Computed values

Formula, Space group, System, Method, Result, experimental value
Nb2W2S3Se5, P3m1, -, PBE+D3(BJ), unit cell dimension a 3.296 Å; c-axis lattice parameter 24.91 Å; crystal density 7.399 g/cm³; average nearest-neighbor distance 2.500 Å, -
CdIn2Se4, I-42m, under 1.5 GPa, GGA-PBE, calculated smallest direct gap 0.746 eV, "CdIn2Se4 (β) at ambient pressure: smallest direct gap 1.49 eV (300 K, absorption)"
δ-NbN, -, -, GGA-PBEsol, average electron speed at the Fermi level 9.000 10⁵ m/s; modulus of rigidity (Hill average) 136.8 GPa; isotropic Young's modulus in the Voigt–Reuss–Hill (VRH) scheme 361.2 GPa; elastic stiffness c11 714.9 GPa; elastic stiffness c12 146.2 GPa; elastic stiffness c44 79.72 GPa, "shear modulus 165 GPa (Voigt average of elastic constants measured by neutron scattering), Young's modulus 360 GPa (cubic, 298 K), C11 608 GPa (295 K, neutron scattering), C12 134 GPa (295 K, neutron scattering), C44 117 GPa (295 K, neutron scattering)"
InBAl2N4, P-42m, -, GGA-PBE, average volume per atom 11 Å^3/atom, -